Crystal; Space group; System; experiment; Theory; Remark; Result
PbTi2SnO6; Amm2; biaxially strained by +3.6% in the (001) plane; -; DFT-PBEsol; doubtful; "mean clamped-ion dielectric constant 7.379; isotropically averaged refractive index n(λ → ∞) 2.716"
ordered Ga0.75Al0.25As0.25Sb0.25P0.5; Pmm2; -; -; PET-MAD-S 1.6 (machine-learned potential); -; volume 22.9 Å3/atom
Mg3Cu2In; P4/mmm; -; -; HSE12; doubtful: this method may have relaxed the cell to another structure than the given one; frequency of the lowest Γ-point optical mode (negative values denote imaginary frequencies) 67.46 cm⁻¹
NaInSe2; I-42d; -; NaInSe2 (R-3m): volume 23.79 Å³/atom (diffraction); DFT-PBEsol; -; volume 30.0 Å3/atom
Pd2CuIn; P4/mmm; -; -; DFT-HSE06; -; volume 15.4 Å3/atom
NiCo2Al3; P4/mmm; -; -; PBEsol+SOC; -; calculated VBM–CBM gap 0.00 eV
MgCd2HgTe4; P-42m; -; -; MACE-MPA-0 (machine-learned potential); -; frequency of the lowest Γ-point optical mode (negative values denote imaginary frequencies) 24.36 cm⁻¹
ordered Hg0.6Zn0.4S; Imm2; -; -; DFT-r2SCAN; -; calculated min. direct gap 0.636 eV
ordered Sn0.1Ge0.3Si0.6; R3m; +2.4% biaxial (0001) strain at constant perpendicular cell length; -; DFT-r2SCAN; -; "mean distance to the closest neighbouring atom 2.419 Å; minimum first-shell distance around Si 2.361 Å; longest Si–neighbour distance in the first coordination sphere 2.542 Å"
SrCuAs; P6_3/mmc; -; -; TM; -; N(E) within ~0.2 eV of E_F 0.105 states/eV per atom
MnNi7; Fm-3m; -; -; PBEsol+SOC; -; calculated VBM–CBM gap 0.00 eV
La4BiAsSb2; P2/m; -; -; PET-OMAD-S (machine-learned potential); -; "shear modulus (VRH average) 15.38 GPa; VRH Young's modulus 41.90 GPa; ν_VRH 0.362; isotropic aggregate V_P 3.246 km/s; transverse elastic wave velocity in the polycrystal 1.510 km/s; elastic Debye temperature θ_D 157.3 K"